At the r2SCAN meta-GGA level, CaMgZn2O4 in Cmmm shows a volume of 10.5 Å³/atom.
At the HSE06+D3 level, GeAsTe in Pnna shows a volume of 26.9 Å³/atom.
At the r2SCAN meta-GGA level, TlSnAs₂ in R3̄m shows a volume of 24.5 Å³/atom.
According to HSE06 hybrid DFT, MnAl₃Si₂As₃Se in R3m has a volume of 22.9 Å³/atom.
At the r2SCAN meta-GGA level, Na₄Li₃Se in P4/nmm shows a volume of 29.3 Å³/atom.
According to r²SCAN+rVV10, BiNOF₆ in P1 (spin polarisation off) has a volume of 13.5 Å³/atom.
At the HSE06+D3 level, PbSbS2F in C2/m shows a volume of 22.0 Å³/atom.
According to r2SCAN meta-GGA, PdAs₂ in Pnnm has a volume of 18.8 Å³/atom. Measurements on PdAs2 (Pa-3) find a volume of 17.87 Å³/atom (diffraction).
At the r2SCAN meta-GGA level, La2YTe3 in P-62m shows a volume of 33.2 Å³/atom.
At the r2SCAN meta-GGA level, Nb₂MoSe in P4mm shows a volume of 18.6 Å³/atom.
At the r²SCAN+rVV10 level, Be₆Al₄Si₈C₁₁N₄ in Cm shows a volume of 9.4 Å³/atom.
At the r²SCAN+rVV10 level, KTlGa₂Te₃ in C2/m shows a volume of 33.9 Å³/atom.
According to r2SCAN meta-GGA, Fe₅SiB₂ in I4/mcm has a volume of 9.9 Å³/atom.
At the DFT (PBEsol) level, Sc₃Zr₄Tc₁₆Zn in P3m1 shows a volume of 16.4 Å³/atom.
According to r2SCAN meta-GGA, Li₆Cd₅SnSb₄ in I4̄ has a volume of 23.6 Å³/atom.
According to r²SCAN+rVV10, Ge₄TeSe₃ in R3m has a volume of 24.5 Å³/atom.